## orthorhombic SrI₂ (space group Pnma, #62), (001) face, 17.0 Å film
PBE results
surface energy: 0.34 J/m^2

## BiSbSeTe2, neutral Sb vacancy in a sheet, 20-atom cell, from the pure elements
PET-OMat-S (machine-learned potential) results
remark: doubtful: the cell, or its vacuum, may be too small for this result
defect formation energy: 1.46 eV

## rock salt CdS, (110) face, 13.3 Å film
PET-OMAD-S (machine-learned potential) results
surface energy: 0.73 J/m^2

## h-TiAl₂, (100) face, 3.9 Å film
LDA results
work function φ: 4.22 eV

## TiMo3N2 (space group Imm2)
PET-MAD-S 1.6 (machine-learned potential) results
softest optical mode frequency at q = 0 (negative if unstable): 157.1 cm-1

## monoclinic HfSSe (space group P2/m, #10), two-dimensional (2D) nanosheet, 3 layers
optB88-vdW results
ionization potential: 6.09 eV

## lonsdaleite Si, (112̄0) face, 15.3 Å film, hydrogen-capped
PBEsol results
electron affinity χ: 3.69 eV

## Fe3C2 (space group I4/mmm)
PBE results
DOS within ~0.2 eV of EF: 0.960 states/eV per atom
spin polarisation of the electronic states near the Fermi level: -42.77 %
maximum local spin moment: 1.935 μ_B

## ZrO₂, (100)-cut slab, about 8 Å thick, with Se for the outermost O
PBE0@PBE results
electron affinity χ: 3.54 eV

## ZrTe₂, two-dimensional (2D) nanosheet
RPBE results
work function φ: 4.82 eV

## orthorhombic HfSnS₄ (space group Imma, #74), (110) face, 7.7 Å film
HSE06@PBE results
calculated Eg: 1.81 eV

## RuB₂, (100)-cut slab, about 7 Å thick
r2SCAN+rVV10 results
work function φ: 4.96 eV

## orthorhombic NbWMo₂S₈ (space group Pmm2, #25)
PBE+D3(BJ) results
mean nearest-neighbour (NN) distance of niobium for a coordination number of 6: 2.436 Å

## AlSb
PBEsol results
volume: 29.3 Å³/atom
experiment: volume = 28.86 Å³/atom (diffraction)

## rhombohedral TiTaC₂ (space group R3̄m, #166), substitutional phosphorus on the carbon site (P_C), 1 in 14
PBE results
ΔE_sub: 1.45 eV

## orthorhombic BaSi₆N₈ (space group Imm2, #44), substitutional carbon on the nitrogen site (C_N) (site 3 of 3), 1 in 16
AM05 results
total magnetization of the cell: 0.999 μ_B
maximum local spin moment: 0.329 μ_B

## trigonal Te (space group P3121), (0001) surface, 6.0 Å film
r2SCAN results
electron affinity χ: 5.55 eV
experiment: Te (P3121): electron affinity = 4.44 eV (298 K)

## orthorhombic RbAlO₂ (space group Pna2₁, #33), (100) face, 8.5 Å film
PBEsol results
ionization potential: 2.76 eV

## trigonal In₂Al₄NAs₅ (space group P3m1, #156), neutral indium-on-aluminum antisite defect (In_Al) (site 2 of 4), 36-atom cell
r2SCAN results
calculated HOMO-LUMO gap: 0.000 eV

## monoclinic HfCl₄ (space group P2/c, #13)
PBE+D3(BJ) results
remark: doubtful
harmonic mean of the directional hole effective masses: 1.754 m0

## hexagonal ordered W₀.₇₅Mo₀.₂₅S₂ (space group P6̄m2, #187), substitutional scandium on the molybdenum site (Sc_Mo), 1 in 4
HSE03 results
remark: doubtful: the moment doesn't fit the electron count, so bands are partly filled on this k-mesh
calculated HOMO-LUMO gap: 0.000 eV
total magnetization of the cell: 2.5 μ_B
maximum local spin moment: 0.546 μ_B

## Ti3CrN4 (space group P4/mmm)
PBEsol results
magnetization M: 0.27 μ_B/atom

## orthorhombic TaSi₂ (space group Fddd, #70), substitutional zirconium on the tantalum site (Zr_Ta), 25% Zr
PBE results
lattice parameter a: 4.879 Å
cell length b: 8.515 Å
lattice parameter c: 8.751 Å
⟨dNN⟩ (dopant site, 14-fold coordination): 2.914 Å
relative change in mean atomic volume: 2.495 %

## monoclinic ordered Bi₂S₁.₅Te₁.₅ (space group Cm, #8), two-dimensional (2D) nanosheet, 1 layer
HSEsol results
remark: doubtful
ionization potential: 5.79 eV